Simulation summary

DFT (r2SCAN) run on KBaTiNbO6 [Pmn21] finished: magnetic moment = 0.0 μB/atom
r2SCAN+U run on Ni2Cr2Ti2O9 [P-3c1] finished: magnetic moment = 0.0 μB/atom
DFT (r2SCAN) run on Nb15Si4N21 [P-6m2] (remark: the magnetic order is undecided) finished: magnetic moment = 0.0 μB/atom
DFT (r2SCAN) run on HfZrN2 [R-3m] finished: magnetic moment = 0.0 μB/atom
DFT (r2SCAN) run on Li7CN2 [P4/mmm] (remark: the magnetic order is undecided) finished: magnetic moment = 0.1 μB/atom
hybrid DFT (HSE06) run on monoclinic palladium diselenide finished: magnetic moment = 0.0 μB/atom
hybrid DFT (HSE06) run on tungstia (WO3) [Aea2] finished: magnetic moment = 0.0 μB/atom
DFT (r2SCAN) run on RbKSnSi3As6 [C2/c] finished: magnetic moment = 0.0 μB/atom
DFT (r2SCAN) run on Rb2Ba2Mg7Ga4F24 [Fd-3m] finished: magnetic moment = 0.0 μB/atom
r2SCAN+rVV10 run on Ba11CdTe4O24 [I41/a] finished: magnetic moment = 0.0 μB/atom
hybrid DFT (HSE06) run on ZnSi2S [R3m] finished: magnetic moment = 0.0 μB/atom
DFT (PBEsol) run on Ti2O2N [C2/m] finished: magnetic moment = 0.0 μB/atom
DFT (r2SCAN) run on Nb5As4 [I4/m] finished: magnetic moment = 0.0 μB/atom
DFT (r2SCAN) run on ZnAlNOF6 [Pnma] finished: magnetic moment = 0.0 μB/atom
r2SCAN+rVV10 run on Mg2ZrS3 [P-3m1] finished: magnetic moment = 0.0 μB/atom
DFT (r2SCAN) run on LaB2N3 [P21] finished: magnetic moment = 0.0 μB/atom
DFT (r2SCAN) run on YAgGe2Te4 [R3m] finished: magnetic moment = 0.0 μB/atom
DFT (r2SCAN) run on CuZn2GaSe4 [P-42m] finished: magnetic moment = 0.0 μB/atom
DFT-LDA run on Li4Bi3 [Immm] finished: magnetic moment = 0.0 μB/atom
r2SCAN+rVV10 run on Li7Cu3AlGe4 [P-43m] finished: magnetic moment = 0.0 μB/atom
DFT (r2SCAN) run on gadolinium nickelate (GdNiO3) [Pnma] (remark: the magnetic order is undecided) finished: magnetic moment = 1.6 μB/atom [measured: saturation moment per atom = 1.5 μB (powder, in a saturating field, 2 K, magnetization to 14 T)]
optB86b-vdW run on (NH4)3Pb3BiTe4F4 [R3m] finished: magnetic moment = 0.0 μB/atom
DFT (r2SCAN) run on MnCo6As4 [P-6m2] (remark: the magnetic order is undecided) finished: magnetic moment = 0.7 μB/atom
optB86b-vdW run on Zr2MoTe2 [I4/mmm] finished: magnetic moment = 0.0 μB/atom